At the BLYP level, a two-dimensional (2D) nanosheet of ZrTe₂I₂ (on the lattice of ThTe2I2) shows an ionisation energy of 5.12 eV.

At the DFT-LDA level, rock salt vanadium carbide [Fm3̄m] (at 10 GPa) shows a cell volume per atom of 8.3 Å³/atom. In the lab, VC (Fm-3m) at ambient pressure shows a volume of 9.14 Å³/atom (diffraction).

According to SCAN, cubic rubidium cadmium fluoride (remark: doubtful) has a harmonic mean of the directional hole effective masses of 0.918 m_e.

According to DFT-LDA, B2 MgSc (remark: without LO-TO splitting) has a highest phonon wavenumber at q = 0 (without LO–TO splitting) of 278 cm⁻¹.

At the WC level, Pb3Zr2HfO9 [Pm] (remark: doubtful) shows a conduction-band effective mass of 0.32 m_e.

At the optB88-vdW level, AlB2-type niobium diboride [P6/mmm] (-1.2% biaxial strain in the (0001) plane) shows a calculated E_g of 0.00 eV. As measured, unstrained NbB2 (P6/mmm) has a band gap of 0 eV (a metal, no gap).

According to rigid-ion Morse (force field), ordered Mg₀.₆Zn₀.₄O [R3̄m] (-4.5% biaxial strain in the (0001) plane) has a cell volume per atom of 8.8 Å³/atom.

According to r2SCAN meta-GGA, LaBiAl₂O₆ [P4₂/mcm] has a harmonic mean of the directional hole effective masses of 1.061 m_e and a relative energy E_rel (reference: I4̄2m ordering) of 3.093 meV atom⁻¹.

According to DFT-LDA, BaCaNb₂O₆ [P4/mmm] (on the lattice of SrCaNb2O6) (remark: doubtful) has a DOS near E_F (about ±0.2 eV) of 0.237 states/eV per atom.

At the DFT-LDA level, Al₃AsP₂ [P3m1] shows a speed of sound (shear waves, polycrystal) of 4.025 km s⁻¹ and a Debye temperature derived from elastic moduli of 484.9 K.

At the r2SCAN meta-GGA level, body-centered cubic lithium (started as bcc) shows a cell volume per atom of 21.2 Å³/atom. In experiments on it, the volume is 21.05 Å³/atom (20 K, diffraction).

According to DFT (PBEsol), layered Li₂MnO₃ (+0.75% uniaxial strain along [100]) (remark: not the ground state) has a lattice constant a of 4.930 Å, a unit-cell edge length b of 8.450 Å, a lattice parameter c of 4.982 Å, a density of 3.970 g/cm^3, an average nearest-neighbor distance of 1.935 Å and a shortest O–neighbor distance in the first coordination shell of 1.890 Å. When Li2MnO3 (monoclinic layered, C2/m) is measured, a = 4.926, b = 8.512, c = 5.022 Å (powder XRD, on the paper's own axes). When unstrained Li2MnO3 (monoclinic, C2/m) is measured, the density is 3.9 g/cm³.

At the PBE+D3(BJ) level, ordered GaTe₀.₅Se₀.₅ [P6̄m2] (at 4 GPa) (remark: without LO-TO splitting) shows a highest phonon wavenumber at q = 0 (without LO–TO splitting) of 313 cm⁻¹.

At the DFT-LDA level, WCu [Cmme] shows a heat of formation of 0.23 eV/atom.

At the PBE+U level, SrMn4O7 [C2/c] shows a highest spin magnetic moment among all atomic sites of 4.050 μ_B.

At the r2SCAN+SOC level, MoTaSi₂ [Pmm2] (at 2.5 GPa) shows a DOS near E_F (about ±0.4 eV) of 0.517 states/eV per atom.